Calculations on cubic strontium titanium oxide (external pressure of 4 GPa) with HSE03 yield a computed direct band gap of 3.346 eV. Experiment gives SrTiO3 (Pm-3m) at ambient pressure a smallest direct gap of 3.85 eV (spectroscopic ellipsometry at room temperature).
With GW (G0W0 from PBE), we obtain for thortveitite-type indium pyrosilicate a computed direct band gap of 4.670 eV.